Computed values

## F3 H1 O1 Si1 in C2221
r2SCAN results
D_calc: 3.20 g/cm³
ΔE vs. competing phases: 50 meV/atom
cohesive energy E_c: 4.80 eV atom⁻¹

## Bi3 Pt2 Te1 in P3m1
r2SCAN results
formation energy from the elements: -0.29 eV atom⁻¹

## Te2 Tl1 in I4/mmm, wavelength: 633, thickness: 10
r²SCAN+rVV10 results
smallest eigenvalue of the plasma frequency tensor: 0.44 eV
photon-energy span of the optically clear window above the lowest-lying plasmon mode: 0.00 eV
reflectance R at λ = 633 nm: 72 %
quasi-static Q_LSPR (−ε_1/ε_2) at 633 nm: 2.69
CIE L*: 87
red–green coordinate a*: -6

## marcasite-type CuSe2
r²SCAN+rVV10 results
D_calc: 6.37 g/cm³
ΔE vs. competing phases: -29 meV/atom
cohesive energy E_c: 3.33 eV atom⁻¹
density of states at the Fermi level: 0.46 per eV per atom

## Al1 Be1 H1 Th1 in P3m1
r2SCAN results
magnetic moment per atom: 0.00 μB per atom

## arsenopyrite FeAsS
HSE06 results
calculated bandgap: 1.28 eV
expt.: band gap 0.78 eV

## RbMoO3F in P21/m
HSE06 results
calculated bandgap: 4.73 eV

## Ge1 H1 K1 Sn1 in R3m
r2SCAN results
mean atomic volume: 26.0 Å³ per atom

## double perovskite Ba2MgMoO6
an independent-particle absorption spectrum (r²SCAN+rVV10, shifted to HSE06's gap) results
double refraction for 589 nm light: 0.000
optical constant n at 589 nm: 2.29
calculated absorption onset relative to the band gap: 0.32 eV

## H2 La1 Pd2 in P6/mmm
linear response in PBEsol results
EPC constant λ: 0.49

## Ba1 Co1 Ge2 Ir1 in I-4m2
PBEsol results
D_calc: 8.97 g/cm³
density of states at the Fermi level: 0.28 per eV per atom

## Au1 Pb1 in P63/mmc
r2SCAN results
magnetic moment per atom: 0.00 μB per atom

## F1 I2 K1 O5 in Cm
r²SCAN+rVV10 results
mean atomic volume: 18.4 Å³ per atom

## Mo1 O9 V2 Zn1 in P4/n
r2SCAN results
mean atomic volume: 14.1 Å³ per atom

## Au1 S1 Sb1 in Pca21
HSE06 with spin-orbit coupling results
conduction-band-edge spin splitting calculated with HSE06: 47 meV
E_g (HSE06+SOC): 0.56 eV
VBM spin splitting (HSE06): 142 meV
HSE06+SOC band gap indirectness (E_dir − E_g): 0.29 eV
valley splitting at the valence band maximum (HSE06): 142 meV

## Hf3 Hg1 N1 in Cmcm
r²SCAN+rVV10 results
magnetic moment per atom: 0.00 μB per atom

## As1 N1 Th1 in I4/mmm, wavelength: 1064, thickness: 10
r2SCAN results
smallest eigenvalue of the plasma frequency tensor: 1.07 eV
photon-energy span of the optically clear window above the lowest-lying plasmon mode: 0.00 eV
reflectance R at λ = 1064 nm: 70 %
quasi-static Q_LSPR (−ε_1/ε_2) at 1064 nm: 3.50
CIE L*: 81
red–green coordinate a*: -6

## Bi3 Pt2 Tl1 in Pm
r2SCAN results
formation energy from the elements: -0.21 eV atom⁻¹

## Br6 Na2 Zr1 in P-31m
rev-vdW-DF2 results
formation energy from the elements: -1.48 eV atom⁻¹

## Cl1 O4 Ta1 in P21
r²SCAN+rVV10 results
static dielectric constant: 28.1

## LiCdInS2 in P3m1
PBEsol, of the electrons alone, at long wavelengths results
n: 2.496
linear birefringence: 0.122

## Ba1 In2 Te4 in I422
HSE06 results
calculated bandgap: 1.63 eV

## Cl1 Hf1 in R-3m
rev-vdW-DF2 results
magnetic moment per atom: 0.00 μB per atom

## Rh3Be2 in I4/mmm
r2SCAN results
formation energy from the elements: -0.49 eV atom⁻¹

## Hg6(PF6)Te4F3 in I4/m
r2SCAN results
calculated E_P at the smallest direct gap: 0.08 eV

## Cu2 Sn2 Y1 in P4/nmm
r2SCAN results
magnetic moment per atom: 0.00 μB per atom

## As2 S1 Tb3 in Immm
r2SCAN results
mean atomic volume: 23.7 Å³ per atom

## Br2 Cl2 Zr1 in Cmmm
HSE06+D3 results
formation energy from the elements: -1.71 eV atom⁻¹

## Li1 Mg1 Si1 in F-43m
PBEsol results
D_calc: 1.64 g/cm³
density of states at the Fermi level: 0.56 per eV per atom

## AlSn2TaO6 in R3m
HSE06 results
calculated direct gap E_g^dir: 3.35 eV
calculated electronic band gap E_g with SOC included: 2.94 eV
D_calc: 7.37 g/cm³
ΔE vs. competing phases: 185 meV/atom

## In4 Ni1 Yb1 in Cmcm
r2SCAN results
mean atomic volume: 21.9 Å³ per atom
expt.: volume 22.15 Å³/atom (diffraction)

## MgPd2Hg in P4/mmm
PBEsol results
ρ(300 K) for 8 nm × 8 nm wire: 15.2 uOhm cm